Calculated properties

## Ga2BrF (space group I-4m2)
HSE06+D3 results
net spin moment: 0.0 Bohr magnetons per atom

## Ni2ScSi2 (space group I4/mmm)
DFT-r2SCAN results
flat-surface solar absorptance: 42 %
quasi-static Q_LSPR (−ε_1/ε_2) at 633 nm: 0.08
optical reflectivity at a wavelength of 633 nm: 48 %
633 nm reflectivity contrast between light polarizations: 11 points
ratio of the second-largest to the largest principal plasma energy: 0.72

## barium pyrosulfate (space group C2)
DFT-r2SCAN results
computed smallest direct band-gap energy E_g,dir: 5.79 eV

## FeLi4Sb2 (space group P4/nmm)
r2SCANh results
r²SCANh bandgap E_g: 0.96 eV
difference between the direct and fundamental band gaps (r2SCANh): 0.23 eV

## LiAgAs2Te4 (space group Cm)
r2SCAN+rVV10 results
calculated density: 6.04 g/cm³
signed distance to the hull of all other phases (positive above): 27 meV per atom
cohesive energy of the solid: 2.83 eV per atom

## Al3GaO6 (space group R3)
DFT-r2SCAN results
high-frequency dielectric constant ε_∞ (r2SCAN): 3.28

## Ag2BrCl (space group Amm2)
DFT-r2SCAN results
electron density-of-states effective mass: 0.25 m0
effective electron mass m_n* in the direction of lowest mass: 0.23 m0
maximum directional electron effective mass: 0.27 m0
splitting between the lowest and next conduction bands at the conduction band minimum: 2.43 eV
valence-band DOS effective mass: 2.22 m0
smallest principal effective mass of holes: 0.50 m0

## BeLiAs (space group Pnma)
HSE06+D3 results
computed smallest direct band-gap energy E_g,dir: 2.21 eV
calculated density: 3.92 g/cm³
signed distance to the hull of all other phases (positive above): 5 meV per atom
experiment: BeLiAs (ZrSiS type, P4/nmm): density = 3.41 g/cm³ (single crystal)

## Y2TeF4 (space group R-3m)
DFT-r2SCAN results
net spin moment: 0.0 Bohr magnetons per atom

## NaLuSi (space group F-43m)
DFT-r2SCAN results
signed distance to the hull of all other phases (positive above): 336 meV per atom

## LiCuO (space group I4/mmm)
r2SCAN+U results
computed smallest direct band-gap energy E_g,dir: 2.07 eV

## CeLi4Si2 (space group R-3m), temperature: 300, doping: 20
DFT-r2SCAN results
two-signed Seebeck coefficient at room temperature: -352 μV/K

## BiCaLi (space group Pnma)
a calculation of effective masses (r2SCAN on HSE06+D3's structure, without spin-orbit coupling) results
direction-averaged hole mass: 0.21 m0
electron density-of-states effective mass: 0.91 m0
effective electron mass m_n* in the direction of lowest mass: 0.23 m0
maximum directional electron effective mass: 1.04 m0
splitting between the lowest and next conduction bands at the conduction band minimum: 0.56 eV
valence-band DOS effective mass: 0.29 m0

## InAlTe3 (space group Cc)
r2SCAN+rVV10 results
volume: 34 Å³/atom

## Li3NaSiO4 (space group I4/m)
DFT-r2SCAN results
optical dielectric constant: 2.51
minimum optical vibrational frequency: -66 cm^-1
highest zone-centre phonon wavenumber with the longitudinal-optical (LO) correction: 1028 cm^-1

## LiH2Cl3 (space group C2/c)
DFT-r2SCAN results
net spin moment: 0.0 Bohr magnetons per atom

## Cs2CuScCl6 (space group I4/mmm), no spin
DFT-HSE06 results
computed smallest direct band-gap energy E_g,dir: 3.81 eV
calculated density: 3.54 g/cm³

## CuLi (space group P4/mmm)
DFT-r2SCAN results
net spin moment: 0.0 Bohr magnetons per atom

## Cs2KAu3Sb2 (space group R-3m)
DFT-HSE06 results
computed smallest direct band-gap energy E_g,dir: 1.88 eV

## LiAlF4 (space group P21/c), temperature: 300
DFT-r2SCAN results
4ph scattering rate Γ_4ph normalised by the total rate for heat-carrying modes at room temperature (BTE with r2SCAN force constants): 10 %
phonon MFP at 50% of cumulative κ_L at room temperature from the Boltzmann transport equation with r2SCAN: 9.9 nm

## Rb2Po2O5 (space group Ima2)
DFT-r2SCAN results
volume: 21 Å³/atom

## Ag2GeS3 (space group Cmc2_1)
DFT-HSE06 results
volume: 23 Å³/atom
experiment: volume = 22.06 Å³/atom (diffraction)

## Ta2NiH (space group I4/mcm)
DFT-r2SCAN results
ΔH_f: -0.3 eV per atom

## Ga3Ni2Li (space group Immm)
DFT-r2SCAN results
net spin moment: 0.0 Bohr magnetons per atom

## chalcopyrite copper gallium telluride
DFT-HSE06 results
computed electronic band gap: 1.4 eV
experiment: band gap = 1.23 eV (chalcopyrite)

## AuBa2 (space group R-3m)
r2SCAN+rVV10 results
calculated density: 5.39 g/cm³
cohesive energy of the solid: 3.26 eV per atom

## Au9Cd2 (space group P-1), pH: 7
a Pourbaix diagram (r2SCAN, with tabulated energies of ions and oxides) results
thermodynamic driving force for aqueous decomposition at pH 7 and a potential of 1.23 V: 0.40 eV per atom
proportion of atoms other than O and H forming aqueous or gaseous species at 1.23 V and pH 7: 18 %
Pilling–Bedworth ratio for the O-containing solids formed at pH 7 and 1.23 V: 0.0

## PtSrGe (space group P-6m2)
DFT-r2SCAN results
net spin moment: 0.0 Bohr magnetons per atom

## Be2LiF5 (space group P2_1)
r2SCAN+rVV10 results
ΔH_f: -3.4 eV per atom

## Al2Ca5Sb6 (space group Pbam)
DFT-r2SCAN results
static dielectric constant κ: 18

## tin thiohypodiphosphate (space group R-3)
optB86b-vdW results
net spin moment: 0.0 Bohr magnetons per atom

## Al2MgTe2S2 (space group P-3m1)
DFT-r2SCAN results
volume: 27 Å³/atom